Calculated properties

PBEsol gives Ge2Bi2Te5 in Cm (+1.6% biaxial strain in the (100) plane) (remark: doubtful: the gap is so narrow that the bands may be crossed or inverted) a calculated energy gap of 0.1 eV.
r2SCANh+SOC predicts that β-GeS2 has a calculated minimum direct energy gap of 3.414 eV.
r2SCAN predicts that intermetallic HfAu5Zn4 in P4/mmm, tetragonal (+1% biaxial strain in the (001) plane) has a lattice parameter a of 3.176 angstrom, a unit cell dimension c of 16.27 angstrom, a mass per unit volume of 14.42 g/cc, a mean nearest-neighbour (NN) spacing of 2.756 angstrom, a shortest Zn–neighbor distance in the first coordination shell of 2.735 angstrom and a longest Zn bond length in the first coordination shell of 2.756 angstrom.
HSE06 predicts that the sodium manganese sulfide Na2MnS2 in Ibam, orthorhombic (on the lattice of Na2CoS2) (remark: doubtful: it relaxed to a cell whose proportions differ from the given one's by over 8%) has a calculated energy gap of 2.7 eV.
MACE-MPA-0 (machine-learned potential) gives intermetallic Ag6Co in R-3, rhombohedral a Voigt–Reuss–Hill shear modulus of 28.87 GPa, a VRH Young's modulus of 78.23 GPa, an elastic tensor component C11 of 138.9 GPa, an elastic tensor component C12 of 70.35 GPa, an elastic tensor component C13 of 60.31 GPa and an elastic tensor component C33 of 149.4 GPa.
HSE06+D3(BJ) gives the titanium platinum selenide TiPt2Se6 in C2/m, monoclinic (on the lattice of SnPt2Se6) a calculated energy gap of 0.6 eV.
LDA gives intermetallic Cu5Co7 in P3m1, trigonal (on the lattice of Rh5Co7) a total magnetic moment per atom of 0.9 Bohr magnetons per atom.
In the lab, BeTe (zinc blende, F-43m) shows a band gap of 2.8 eV (300 K, indirect, optical reflection). HSE06 gives the beryllium telluride BeTe in P4_2/mnm, tetragonal a calculated energy gap of 2.7 eV.
PBEsol gives intermetallic La3ScAl5Ga6 in F222, orthorhombic an atomic volume of 20 Å³ per atom.
MACE-MPA-0 (machine-learned potential) gives the tin mercury sulfide SnHg3S4 in P-43m, cubic an elastic tensor component C11 of 45.14 GPa, an elastic tensor component C12 of 34.98 GPa and an elastic tensor component C44 of -7.00 GPa.
PBEsol gives CdHg4SeTe4 in Imm2, orthorhombic an atomic volume of 33 Å³ per atom.
r2SCAN gives intermetallic Fe4CoNi15 in P4/mmm, tetragonal (at 12 GPa) an atomic volume of 10 Å³ per atom.
HSE06+D3 gives C10H7F2N3O in P-1, triclinic (at 1 GPa) a calculated minimum direct energy gap of 4.298 eV.
PBEsol gives the zirconium nickel germanide ZrNiGe4 in P4/mmm, tetragonal (+2% biaxial strain in the (001) plane) a calculated energy gap of 0.0 eV.
As measured, BiAsO4 (P21/c) has a volume of 13.35 Å³/atom (diffraction). PBEsol predicts that BiAsO4 in I4_1/amd, tetragonal has an atomic volume of 14 Å³ per atom.
LDA predicts that chalcopyrite CuGaTe2 (+1.5% uniaxial strain along [100]) has a me* of 0.04 m_e.